Calculations on Ca2SiB2O7 (C2/c) with r²SCAN yield a density of 3.32 g/cm³, an energy above competing phases of 29 meV/atom and a cohesive energy of 6.47 eV/atom.
Calculations on KNa5O3 (P21/m) with GGA-PBE yield a volume of 16.5 Å³ per atom.
Calculations on Ba2ReTcO6 (Fm-3m) with HSE yield an energy of formation of -2.20 eV per atom.
With r²SCAN, we obtain for GeH2S3 (Cc) a volume of 20.4 Å³ per atom.
With r2SCANh, we obtain for KLaAlF7 (C2/m) a theoretical band gap of 8.83 eV.
With r²SCAN, we obtain for CePt2Si2 (P4/nmm) a bulk modulus of 151 GPa.
Calculations on ZrMnNi2Sb2 (I-42d) with r²SCAN yield a net moment of 0.00 μB per atom.
With r²SCAN, we obtain for Re2RuAl2 (I4/mmm) a bulk modulus of 247 GPa.
Calculations on Mn2Ni2GeAs (P-4m2) with GGA-PBE yield a density of 7.09 g/cm³, an energy above competing phases of 60 meV/atom, a cohesive energy of 4.19 eV/atom and a states at Fermi level of 0.31 per eV per atom.
Calculations on Mn2O3 (C2/c) with r2SCAN+U yield a density of 4.95 g/cm³ and an energy above competing phases of -11 meV/atom. Measurements on Mn2O3 (bixbyite, Tl2O3 type, Ia-3) find a density of 5.032 g/cm³ (298 K, X-ray density).
Calculations on Ba2LaBiO6 (R-3) with HSE yield a theoretical least direct gap of 3.90 eV. When Ba2LaBiO6 (C2/m) is measured, the band gap is 1.6 eV (optical absorption).
With r²SCAN, we obtain for MnCuZn2Sb2 (P-4m2) a largest atomic moment of 3.54 μB, a magnetisation of 0.00 T, a size of the spin polarisation at Fermi level of 0.0 % and a lead of parallel spins over the best other order of -6 meV per magnetic atom.